compound & symmetry & system & functional & remark & calculated band gap [eV] & experimental value \\
\hline
(010) HgIn$_2$PbCl$_4$ surface & C2/m, no. 12 & film 4.3 angstroms in thickness & HSE06 & - & 3.57 & - \\
Ti$_8$In & I4/mmm, no. 139 & - & HSE06 & - & 0.00 & - \\
(001) scheelite-type RbReO$_4$ surface & - & film 9.7 angstroms in thickness & GW (G0W0@r2SCAN) & - & 8.50 & - \\
NiRe$_2$O$_8$ & P$\bar{3}$m1, no. 164 & free-standing 2D crystal, 2L & LAK & - & 3.20 & - \\
(110) La$_2$NSeF surface & C2/m, no. 12 & film 3.8 angstroms in thickness & HISS & doubtful: the cells may differ in a second way, such as a distortion that only some of them made, so their differences needn't come from the stated change & 2.72 & - \\
CaLa$_2$Ag$_5$Au & Amm2, no. 38 & - & HSE06 & - & 0.00 & - \\
Au$_3$In$_5$Sn & - & (010)-cut slab, t$_{film}$ ≈ 14 Å, surface ∥ parent {110}_cubic, outermost In → Sb & PBEsol & - & 0.00 & - \\
Cs$_3$K$_2$LiBi$_2$ & R$\bar{3}$m, no. 166 & - & DD-r2SCANH & - & 1.48 & - \\
(10$\bar{1}$1) Cu$_2$SnP$_2$ surface & P$\bar{3}$m1, no. 164 & film 5.9 angstroms in thickness & HISS & - & 0.00 & - \\
Cs2SnCl4I2 & I4/mmm & - & rSCAN & - & 1.90 & - \\
Sc5Al3 & P4/mmm & - & HSE06 & - & 0.00 & - \\
Rh$_2$Ag$_2$Cu$_{10}$TaAl & Fmm2, no. 42 & - & HSE06 & - & 0.00 & - \\
RuIr$_3$ & P4/mmm, no. 123 & - & HSE06 & - & 0.00 & - \\
NiCo$_2$Pt & P3m1, no. 156 & - & TM & - & 0.00 & - \\
(11$\bar{2}$0) MgSc$_2$Pd$_4$Sn surface & R$\bar{3}$m, no. 166 & film 6.8 angstroms in thickness & HISS & - & 0.00 & - \\
perovskite ErCrO$_3$ & - & - & SCAN+rVV10 & - & 1.57 & band gap 3.28 eV (powder, UV-Vis diffuse reflectance) \\
(001) V$_2$MoO$_6$ surface & P4$_2$/mnm, no. 136 & film 4.1 angstroms in thickness & HSE06 & - & 0.00 & - \\
(0001) Mg$_2$In$_3$ surface & R$\bar{3}$m, no. 166 & film 12.2 angstroms in thickness & HISS & - & 0.00 & - \\
Mo2GeSi3 & P4mm & (110) surface, 6.8 Å film & rev-vdW-DF2 & - & 0.00 & - \\
Sr2YTaO6 & P21/c & (010) surface, 5.9 Å film & r2SCAN & - & 3.60 & bulk Sr2YTaO6 (P21/c): optical gap 4.7 eV (at room temperature, from the onset of optical absorption) \\
(11$\bar{2}$0) MnPdS$_2$ surface & R$\bar{3}$m, no. 166 & film 7.8 angstroms in thickness & HSE06 & - & 0.00 & - \\
BaCaCuO3 & C2/m & (100) surface, 12.4 Å film & HSE06 & - & 0.00 & - \\
CsRbInBiI$_6$ & F$\bar{4}$3m, no. 216 & - & B3PW91 & - & 1.28 & - \\
(001) IrSb$_2$ surface & P2$_1$/c, no. 14 & film 6.1 angstroms in thickness & N12-SX & - & 0.00 & bulk IrSb2 (P21/c): band gap 0.98 eV (polycrystal, from high-temperature transport measurements) \\
Mg2Pb3S3Se2 & R3m & (11-20) surface, 6.0 Å film & HSE06 & - & 0.93 & - \\
(100) CaAg$_2$SiSe$_4$ surface & I222, no. 23 & film 7.0 angstroms in thickness & MS-PBEl & doubtful: the cells may differ in a second way, such as a distortion that only some of them made, so their differences needn't come from the stated change & 1.39 & - \\
(10$\bar{1}$0) HfNiGe surface & P6$_3$mc, no. 186 & film 10.6 angstroms in thickness & r2SCAN & - & 0.00 & - \\
(11$\bar{2}$0) InBiTe$_2$ surface & R3m, no. 160 & film 11.0 angstroms in thickness & HSE06 & - & 0.98 & - \\
(010) Mo$_2$Si$_3$C$_5$ surface & Imm2, no. 44 & film 15.3 angstroms in thickness & PBEsol & - & 0.00 & - \\
SrAuAs & P-6m2 & (11-20) surface, 4.4 Å film & PBEsol & - & 0.45 & - \\
MoAl$_5$ & R32, no. 155 & - & HISS & - & 0.00 & - \\
(100) La$_4$InTe$_3$ surface & I4/mmm, no. 139 & film 9.6 angstroms in thickness & PBEsol & - & 0.00 & - \\